Simulation summary

With HSE06@PBE, we obtain for the (010) surface of SnGeO4 (P21/c) (4.9 Å film) an E_vac − E_CBM of 6.1 eV.
Calculations on a sheet of BiSbSeTe2 (Pm) (1 layer) with HSE06@PBE (remark: doubtful) yield an E_vac − E_CBM of 4.5 eV.
Calculations on the (11-20) surface of CaCd2As2 (P-3m1) (6.7 Å film) with HSE06@PBE yield an E_vac − E_CBM of 4.0 eV.
Calculations on a 2D sheet of Si2CO2 (I-4m2, no. 119) (1 monolayer) with LDA yield an E_vac − E_CBM of 4.9 eV.
With PBE, we obtain for the (10-10) facet of Al6As5P (P31m, no. 157) (6.0 Å thick film) an E_vac − E_CBM of 4.5 eV.
With PBE0@PBE, we obtain for a 2D sheet of ZrHf2Se6 (C2/m, no. 12) (number of layers: 3) an E_vac − E_CBM of 4.5 eV.
With LDA, we obtain for the (110) facet of GaP (11.5 Å thick film) an E_vac − E_CBM of 4.4 eV. Experiment gives it an electron affinity of 3.74 eV ((110) face, photoemission ionisation energy less the band gap).
With LDA, we obtain for a 2D sheet of β-MgCl2 (number of layers: 2) an E_vac − E_CBM of 3.2 eV.